Calculated properties

| Crystal | Space group | System | Method | Remark | Result | observed |
|---|---|---|---|---|---|---|
| orthorhombic Ti6CrMn3Ir2 | Amm2 | - | HSEsol | - | average DOS within approximately ±0.4 eV of the Fermi level 0.228 states/eV per atom; degree of spin polarisation around EF -54.24 %; maximum local spin moment 2.988 μB | - |
| cubic PtAg3 | Pm-3m | - | SCAN | - | average DOS within approximately ±0.4 eV of the Fermi level 0.323 states/eV per atom | - |
| orthorhombic Cr2O3 | Immm | - | SOGGA | not the ground state | volume 10.1 Å^3/atom | Cr2O3 (R-3c): volume = 9.64 Å³/atom (diffraction) |
| orthorhombic Sc3Se2S | Immm | (001) surface plane, slab thickness = 17.1 Å | r2SCAN | - | work function φ 3.08 eV | - |
| hexagonal Hf2Co3Al | P63/mmc | (10-10) surface plane, slab thickness = 13.0 Å | AM05 | doubtful: it includes the strain energy of another functional's geometry | surface energy 2.90 J m⁻² | - |
| Y2CuGa | Fm-3m | (110) surface, 12.3 Å film | optB88-vdW | doubtful: it includes the strain energy of another functional's geometry | surface energy 1.21 J m⁻² | - |
| Cs5HF4 | I4/m | - | HSE06 | - | volume 28.6 Å^3/atom | - |
| hexagonal Sc5Si3 | P63/mcm | point defect As_Sc (8-fold site), substitution level 1/20 | r²SCAN+SOC | - | substitution energy 2.07 eV | - |
| ZrTi2SnS8 | P3m1 | neutral Ti vacancy (site 2 of 2), 36-atom cell, from the pure elements | MACE-MPA-0 (machine-learned potential) | doubtful: it includes the strain energy of another functional's geometry | defect formation energy 4.68 eV | - |
| trigonal Hf3RhCo2Al3 | P31m | neutral point defect Al_Co, supercell of 27 atoms | HSE06 | - | average DOS within approximately ±0.4 eV of the Fermi level 0.388 states/eV per atom | - |
| cubic LaCu5 | F-43m | neutral point defect H_i, supercell of 24 atoms | PBEsol | - | average DOS within approximately ±0.4 eV of the Fermi level 0.420 states/eV per atom | - |
| hexagonal CaO | P63/mmc | (0001) surface plane, slab thickness = 9.5 Å | LDA | doubtful: it includes the strain energy of another functional's geometry | surface energy 0.80 J m⁻² | CaO (Fm-3m): mean surface energy = 1.31 J/m² (296 K, total surface energy, heat of solution) |
| tetragonal Zr2Pt9Sn | P4/mmm | point defect Co_Pt (site 2 of 4), substitution level 1/18 | PBEsol | - | average DOS within approximately ±0.4 eV of the Fermi level 0.357 states/eV per atom; degree of spin polarisation around EF -18.68 %; net μ_spin per cell 0.745 μB; maximum local spin moment 0.714 μB | - |
| La2PdNiCu | P21/m | - | r2SCAN | without LO-TO splitting | ω_max(Γ) 161 1/cm | - |
| tetragonal Hf2Pd3Ag | P4mm | (110) surface plane, slab thickness = 9.7 Å | r2SCAN | - | work function φ 4.30 eV | - |
| orthorhombic Sn3O4 | Pbam | (100) surface plane, slab thickness = 18.2 Å | PBEsol | - | conduction band minimum below the vacuum level 4.28 eV | - |